DFT results

PBE0@PBE predicts that the (11-20) face of ordered Cd0.5Zn0.5Te (space group R3m) (8.9 Å thick film) has a calculated smallest direct gap of 3.067 eV.
hybrid DFT (HSE06) predicts that A-type Sc2O3 has a calculated smallest direct gap of 5.707 eV. Measurements on Sc2O3 (Ia-3) find a band gap of 5.7 eV.
PBE+D3(BJ) gives a sheet of Sb2Se3 (space group Pnma) (1 layer) a calculated smallest direct gap of 0.867 eV. Experimentally, bulk Sb2Se3 (orthorhombic, Pnma) has a smallest direct gap of 1.17 eV (298 K).
BLYP predicts that the (11-20) face of ordered Mg0.5Zn0.5O (space group P3m1) (4.9 Å thick film) has a calculated smallest direct gap of 2.293 eV. In experiments on Mg0.5Zn0.5O (alloy, P63mc), the band gap is 4.5 eV (film).
DFT (LDA) predicts that Sc2SeTe2 (space group R3m) has a calculated smallest direct gap of 0.979 eV.
HSE06@PBE predicts that the (100) face of SrHBr (space group P4/nmm) (6.3 Å thick film) has a calculated smallest direct gap of 4.764 eV.
HSE06@PBE gives the (110) face of Cs2SiF6 (space group Fm-3m) (9.4 Å thick film) a calculated smallest direct gap of 8.421 eV.
hybrid DFT (HSE06) gives OsS2 (space group Pnnm) a calculated smallest direct gap of 1.264 eV.
r2SCAN+rVV10 gives TiS2 (space group P-3m1) (remark: doubtful: the gap is so narrow that the bands may be crossed or inverted) a calculated smallest direct gap of 0.613 eV.
hybrid DFT (HSE06) gives the (110) face of B3 TiC (6.7 Å thick film) a calculated smallest direct gap of 1.233 eV.
HSEsol gives an ultrathin sheet of ordered W0.5Mo0.5Se2 (space group Pmmn) (1-layer) a calculated smallest direct gap of 2.070 eV. Experiment gives bulk W0.5Mo0.5Se2 (alloy, P63/mmc) a smallest direct gap of 1.56 eV (optical absorption at room temperature).
HSE06@PBE gives the (11-20) face of ordered In0.5Ga0.5P0.5As0.5 (space group P3m1) (6.2 Å thick film) a calculated smallest direct gap of 1.975 eV.